Computed values

Formula; Symmetry; Case; Method; Remark; Result; experimental value
SrFeIrP2; I-4m2; -; PBEsol; without LO-TO splitting; top zone-centre optical mode 404 cm^-1; -
chalcopyrite CuInSe2; -; -; HSE06; -; theoretical band gap Eg 0.85 eV; band gap = 1.04 eV (chalcopyrite)
CsAgO2; C2/c; same cell size and shape as RbAgO2; PBEsol; -; static k value 6.4; -
Sr6SnPbNF; F-43m; -; HSE06; -; formation energy per atom -1.21 eV atom⁻¹; -
NaScS2; R-3m; on the lattice of NaAlS2; r2SCAN; -; "average nearest-neighbor distance 2.574 Å; average distance from the Sc site to its 6 nearest neighbors 2.526 Å"; -
Sr6As3ICl2; C2/m; -; TM; -; theoretical band gap Eg 1.30 eV; -
AuCu I; -; uniaxially strained by +2% along [100]; PET-OMAD-S (machine-learned potential); -; average volume per atom 14.2 Å³/atom; unstrained AuCu (P4/mmm): volume = 14.39 Å³/atom (diffraction)
zinc blende GaN; F-43m; (110) biaxial strain, ε∥ = -3%, ε⊥ = 0; HSE06+BSE; -; RI at 589 nm (incl. excitons) 2.436; unstrained GaN (zincblende, F-43m): refractive index = 2.5 (at 413 nm)
Ir5Cd; P4/mmm; -; r2SCAN; -; "theoretical density 19.84 g/cm3; average nearest-neighbor distance 2.691 Å; lattice parameter a 2.749 Å; unit-cell parameter c 11.89 Å; average distance from the Ir site to its 12 nearest neighbors 2.748 Å"; -
Pt3Cd2; P-3m1; -; r2SCAN; -; average volume per atom 16.6 Å³/atom; -
ZrTaHf2; Fm-3m; -; LDA (VWN); -; theoretical band gap Eg 0.00 eV; -
ZrIr2Zn; P4/mmm; -1.5% biaxial strain in the (110) plane; r²SCAN+SOC; -; theoretical band gap Eg 0.00 eV; -
Ag2Ni3Sn2; R-3m; -; PBEsol; -; theoretical band gap Eg 0.00 eV; -
Ti6PdPt; Pm-3; +1.5% equibiaxial strain in (110); r2SCAN; -; lowest optical phonon frequency at Γ (imaginary shown as negative) 119.7 cm^-1; -
AgPb2Br5; C2/c; -; r2SCAN; -; "lattice parameter a 16.70 Å; b 7.164 Å; unit-cell parameter c 8.015 Å; theoretical density 6.420 g/cm3; average nearest-neighbor distance 2.901 Å; conventional-cell β 95.84 deg"; a = 16.697, b = 7.053, c = 7.982 Å (crystal structure determination, on the paper's own axes)
AuAg3; I4/mmm; -; r2SCAN; -; "density of states within about 0.2 eV of the Fermi energy 0.254 states/eV per atom; average electron speed at the Fermi level 13.28 10⁵ m/s"; -
BaMgAg; P-6m2; -; PBEsol; without LO-TO splitting; top zone-centre optical mode 205 cm^-1; -
ZrMnCoGe; F-43m; -; rev-vdW-DF2; -; average volume per atom 13.6 Å³/atom; -
LaNiO2; P4/mmm; -; LDA (VWN); doubtful; net magnetization 0.00 Bohr magnetons per atom; -
RhIn2; Fm-3m; -; r2SCAN; without LO-TO splitting; top zone-centre optical mode 164 cm^-1; -
Sr2AlTaO6; R-3; -; vdW-DF3-opt2; -; average volume per atom 11.9 Å³/atom; -
In3AlN3As; P3m1; -; r2SCAN; -; density of states within about 0.2 eV of the Fermi energy 0.067 states/eV per atom; -
Cu3AsTe2Se2; C2; -; MS1; -; formation energy per atom -0.07 eV atom⁻¹; -
1T-TiSe2; -; uniaxial strain ∥ [11-20]: +3.6%, transverse dimensions constant; rVV10; -; "density of states within about 0.2 eV of the Fermi energy 0.340 states/eV per atom; average electron speed at the Fermi level 2.878 10⁵ m/s; E_strained − E_unstrained 9.452 meV/atom; uniaxial stress (tension positive) 3.597 GPa"; -
YBiV2O8; I-4m2; -; mBEEF; -; formation energy per atom -2.71 eV atom⁻¹; -
KCa2InBr6; R3; -; PBEsol; -; orientationally averaged effective hole mass (harmonic average) 4.275 m_0; -
PdSb2; Fm-3m; -; HSE06; -; lowest optical phonon frequency at Γ (imaginary shown as negative) 101.0 cm^-1; -
TaIrGe; P-6m2; -; optB88-vdW; -; average volume per atom 15.8 Å³/atom; -
alpha-PbO2; Pbcn; -; SCAN; -; average volume per atom 13.8 Å³/atom; volume = 13.49 Å³/atom (diffraction)
GaAlS3; Cc; uniaxially strained by +1.5% along [001]; PBEsol; -; "E_strained − E_unstrained 1.174 meV/atom; uniaxial stress (tension positive) 1.178 GPa"; -
Cu2Te2S; C2/m; on the lattice of Ag2Te2S; HISS+SOC; doubtful: a control may not isolate what it is meant to, or may not be quite as described; density of states within about 0.2 eV of the Fermi energy 0.350 states/eV per atom; -
Sn2ZrF8; C2/m; -1.2% biaxial strain in the (001) plane; HSE06; -; theoretical direct band gap 5.007 eV; -